[optB88-vdW] orthorhombic YHSe2 (#31): hole mass (harmonic mean over directions) = 0.504 m_e
[hybrid DFT (HSE06)] MgHg2Zn3O6 (P3m1): volume = 13.5 Å³ per atom
[optB88-vdW] Ni2HfGe2 (I4/mmm): calculated band gap = 0.00 eV
[DFT (r2SCAN)] Cd2Be3S3Se2 (Imm2): density = 4.321 g/cm³, mean distance to the nearest neighbour = 2.252 Å, lattice constant a = 3.698 Å, lattice constant b = 3.756 Å, lattice constant c = 28.00 Å, mean distance from the Be site to its 4 nearest neighbours = 2.198 Å
[DFT (r2SCAN)] tetragonal ordered Mg0.8Zn0.2S (#119): density = 2.443 g/cm³, mean distance to the nearest neighbour = 2.417 Å, lattice constant a = 3.953 Å, lattice constant c = 28.09 Å, mean distance from the S site to its 4 nearest neighbours = 2.425 Å
[hybrid DFT (HSE06)] NaAgGa2S2Te2 (C2): lowest optical phonon at the zone centre (negative if imaginary) = 31.56 cm⁻¹
[vdW-DF2] cubic ZrIrCoAl (#216): volume = 16.2 Å³ per atom
[DFT (r2SCAN)] eta-AuSn4 (#68), under biaxial strain of -1.6% in the (010) plane: longest distance from Sn to its first shell of neighbours = 3.060 Å, strain normal to the (010) plane = 1.689 %
[DFT-PBEsol] triclinic ZnIn3PTe4 (#1): volume = 30.9 Å³ per atom
[DFT-PBEsol] trigonal Rb2SnCl6 (#164): calculated band gap = 2.46 eV [experimental value: Rb2SnCl6 (Fm-3m): optical gap = 4.42 eV (powder, diffuse reflectance)]
[r2SCAN+SOC] monoclinic MgCd2BiClI2 (#6): volume = 39.3 Å³ per atom
[DFT-PBEsol] trigonal Cd3Zn3S2Se4 (#156), -1.6% axial strain in the [1-100] direction: calculated band gap = 0.65 eV